Computed values

Task: estimate the GFN1-xTB (tight binding) result for PbSi3CGe3 (P3m1).
Answer: volume 22 Å³/atom

Task: estimate the PET-MAD-S 1.6 (machine-learned potential) result for ZnGa2SnN4 (Pm).
Answer: volume 12 Å³/atom

Q: What does PBEsol give for Ba2AsVN4 (P4mm)?
A: The volume is 16 Å³/atom.

Q: What does PET-OMat-S+D3(BJ) (machine-learned potential) give for wurtzite CdTe (P63mc)?
A: The volume is 35 Å³/atom.
In the lab, CdTe (F-43m) shows a volume of 34.01 Å³/atom (diffraction).

Q: What does PBEsol give for CoCrSb (Pnma)?
A: The volume is 15 Å³/atom.

Q: What does PET-OMat-S (machine-learned potential) give for TiCr5Ga2 (P-4m2)?
A: The volume is 13 Å³/atom.

Task: estimate the r2SCAN result for Cs3RbRhO4 (Cm).
Answer: volume 24 Å³/atom

Task: estimate the r2SCAN result for Ba3RuS6 (R-3c).
Answer: volume 28 Å³/atom

Task: estimate the LDA result for B20 RuGe (P213).
Answer: volume 14 Å³/atom

Q: What does PBEsol give for Hg3Zn3Se4Te2 (P3m1) (-3% [0001] uniaxial strain)?
A: The volume is 27 Å³/atom.

Q: What does SevenNet-0 (machine-learned potential) give for RhAlCu2 (Pmm2) (biaxial ε_∥ = -2%, (001) plane)?
A: The volume is 13 Å³/atom.

Task: estimate the PBEsol result for Hf4Ru3Zn (P4/mmm) (pressurized to 8 GPa).
Answer: volume 16 Å³/atom

Task: estimate the r2SCAN result for CoRuP2 (P21/m).
Answer: volume 13 Å³/atom

Task: estimate the SOGGA11 result for CoCrH6 (R-3).
Answer: volume 6 Å³/atom

Task: estimate the PBEsol result for Pd2Cu2Sn (C2/m) (biaxial ε_∥ = +2%, (001) plane).
Answer: volume 15 Å³/atom

Q: What does PBEsol give for LaYRe2CSi2 (Cm)?
A: The volume is 18 Å³/atom.